First-principles data

IrS2 (Pnma), As substituting for S (site 4 of 4), 1 in 32
functional: DFT-PBEsol
lattice constant a: 19.67 Å
unit cell dimension b: 3.586 Å
c: 5.609 Å
⟨d<sub>NN</sub>⟩ (dopant site, 3-fold coordination): 2.441 Å
ΔV<sub>atom</sub>/V<sub>atom</sub>: 0.142 %

Ti<sub>2</sub>SrBaO<sub>6</sub> (P4mm)
functional: DFT-PBE
lattice constant a: 3.958 Å
c: 8.176 Å

2H-WSSe
functional: PBE+D3(BJ)
lattice constant a: 3.215 Å
c: 12.44 Å
crystallographic density D<sub>x</sub>: 8.796 g/cm^3
mean distance to the closest neighbouring atom: 2.451 Å
average spacing between neighboring layers: 6.218 Å

GeSi<sub>3</sub>O<sub>8</sub> (Cmmm), Sb<sub>Si</sub> defect (site 2 of 2), 1-in-6 replacement
functional: DFT-PBEsol
lattice constant a: 6.132 Å
unit cell dimension b: 6.245 Å
c: 5.628 Å
⟨d<sub>NN</sub>⟩ (dopant site, 6-fold coordination): 2.040 Å
ΔV<sub>atom</sub>/V<sub>atom</sub>: 8.968 %

AlFeBi2O6 (R3, no. 146), Ge-on-Bi substitution (Ge_Bi) (site 2 of 2), 1 in every 8 substituted
functional: DFT-PBEsol
remark: not the ground state
lattice constant a: 5.434 Å
c: 13.46 Å
⟨d<sub>NN</sub>⟩ (dopant site, 6-fold coordination): 2.021 Å
ΔV<sub>atom</sub>/V<sub>atom</sub>: -2.153 %

GeSi<sub>5</sub> (P2/m)
functional: DFT-PBE
lattice constant a: 6.760 Å
unit cell dimension b: 3.904 Å
c: 9.558 Å

NiCo<sub>2</sub>Fe<sub>3</sub> (P4/mmm), Au<sub>Ni</sub> defect, 1-in-4 replacement
functional: DFT-PBE
lattice constant a: 2.705 Å
c: 9.650 Å
⟨d<sub>NN</sub>⟩ (dopant site, 8-fold coordination): 2.640 Å
ΔV<sub>atom</sub>/V<sub>atom</sub>: 2.086 %

La<sub>2</sub>Na<sub>2</sub>Si<sub>3</sub>O<sub>10</sub> (I4/mmm)
functional: DFT-r2SCAN
lattice constant a: 3.527 Å
c: 29.37 Å

zinc-blende GaAs
functional: DFT-r2SCAN
lattice constant a: 5.667 Å
crystallographic density D<sub>x</sub>: 5.278 g/cm^3
mean distance to the closest neighbouring atom: 2.454 Å
minimum distance between any two atoms: 2.454 Å
observed: a = 5.653 Å (zincblende, table headed low temperature), density 5.31 g/cm³ (crystalline)

Co<sub>2</sub>SrP<sub>2</sub> (I4/mmm)
functional: DFT-PBEsol
lattice constant a: 3.731 Å
c: 11.43 Å
crystallographic density D<sub>x</sub>: 5.585 g/cm^3
mean distance to the closest neighbouring atom: 2.380 Å
minimum distance between any two atoms: 2.188 Å
observed: a = 3.794, c = 11.61 Å (ThCr2Si2 type)

ZnMgO<sub>2</sub> (P-4m2), Mn<sub>Zn</sub> defect, 1-in-8 replacement
functional: DFT (LDA)
lattice constant a: 3.219 Å
c: 4.443 Å
⟨d<sub>NN</sub>⟩ (dopant site, 4-fold coordination): 1.994 Å
ΔV<sub>atom</sub>/V<sub>atom</sub>: 0.477 %

NbC, slab model of the (110) surface, ca. 13 Å thick
functional: DFT-PBEsol
lattice constant a: 3.145 Å
unit cell dimension b: 4.448 Å
mean distance to the closest neighbouring atom: 2.169 Å
thickness t measured between outermost atomic centres: 10.99 Å

BaH<sub>2</sub> (Pnma), Sr<sub>Ba</sub> defect, 1-in-8 replacement
functional: DFT-r2SCAN
lattice constant a: 6.735 Å
unit cell dimension b: 4.117 Å
c: 7.777 Å
⟨d<sub>NN</sub>⟩ (dopant site, 9-fold coordination): 2.687 Å
ΔV<sub>atom</sub>/V<sub>atom</sub>: -2.490 %

Ta2MoC3 (C2/m)
functional: DFT-r2SCAN
lattice constant a: 13.67 Å
unit cell dimension b: 3.141 Å
c: 6.263 Å
crystallographic density D<sub>x</sub>: 12.52 g/cm^3
mean distance to the closest neighbouring atom: 2.198 Å
conventional-cell β: 103.0 deg

RuMnLaSi<sub>2</sub> (I-4m2)
functional: DFT-PBEsol
lattice constant a: 4.059 Å
c: 10.35 Å
crystallographic density D<sub>x</sub>: 6.842 g/cm^3
mean distance to the closest neighbouring atom: 2.546 Å
minimum distance between any two atoms: 2.393 Å

zinc-blende GaSb
functional: DFT-PBE
lattice constant a: 6.211 Å
crystallographic density D<sub>x</sub>: 5.309 g/cm^3
mean distance to the closest neighbouring atom: 2.689 Å
minimum distance between any two atoms: 2.689 Å
observed: a = 6.096 Å (zincblende, 300 K), density 5.61 g/cm³ (300 K)

ZnGaAlO<sub>4</sub> (Imma), Li<sub>Zn</sub> defect, 1-in-4 replacement
functional: DFT-r2SCAN
lattice constant a: 5.724 Å
unit cell dimension b: 5.843 Å
c: 8.213 Å
⟨d<sub>NN</sub>⟩ (dopant site, 4-fold coordination): 1.968 Å
ΔV<sub>atom</sub>/V<sub>atom</sub>: -0.561 %

MoWS<sub>2</sub>Se<sub>2</sub> (P-6m2), Br<sub>S</sub> defect, 1-in-8 replacement
functional: PBE+D3(BJ)
lattice constant a: 3.218 Å
c: 12.53 Å
⟨d<sub>NN</sub>⟩ (dopant site, 3-fold coordination): 2.648 Å
ΔV<sub>atom</sub>/V<sub>atom</sub>: 1.092 %

ZrGe<sub>2</sub> (Cmcm)
functional: DFT-PBEsol
lattice constant a: 3.792 Å
unit cell dimension b: 14.88 Å
c: 3.771 Å
crystallographic density D<sub>x</sub>: 7.385 g/cm^3
mean distance to the closest neighbouring atom: 2.675 Å
minimum distance between any two atoms: 2.597 Å
observed: a = 3.789, b = 14.975, c = 3.761 Å (diffraction, on the paper's own axes)

Pb4S2SeTe (P2/m), Al substituting for Pb (next to 3 S, 1 Se and 2 Te), 1 in 16
functional: DFT-PBE
lattice constant a: 7.580 Å
unit cell dimension b: 4.389 Å
c: 7.638 Å
⟨d<sub>NN</sub>⟩ (dopant site, 6-fold coordination): 2.842 Å
ΔV<sub>atom</sub>/V<sub>atom</sub>: -0.091 %

hexagonal CdS, Sb<sub>S</sub> defect, 1-in-18 replacement
functional: DFT-PBEsol
lattice constant a: 4.139 Å
c: 6.809 Å
⟨d<sub>NN</sub>⟩ (dopant site, 4-fold coordination): 2.728 Å
ΔV<sub>atom</sub>/V<sub>atom</sub>: 1.775 %

Pt<sub>2</sub>S<sub>2</sub>SeTe (Pm)
functional: PBE+D3(BJ)
lattice constant a: 4.941 Å
unit cell dimension b: 3.723 Å
c: 6.479 Å

SnAuNi<sub>2</sub> (Cmcm)
functional: DFT-PBEsol
lattice constant a: 6.066 Å
unit cell dimension b: 8.781 Å
c: 4.280 Å
crystallographic density D<sub>x</sub>: 12.62 g/cm^3
mean distance to the closest neighbouring atom: 2.588 Å
minimum distance between any two atoms: 2.581 Å

ZrMgSb<sub>2</sub> (R-3m)
functional: DFT-PBEsol
lattice constant a: 4.039 Å
c: 21.25 Å
crystallographic density D<sub>x</sub>: 5.959 g/cm^3
mean distance to the closest neighbouring atom: 2.922 Å
minimum distance between any two atoms: 2.915 Å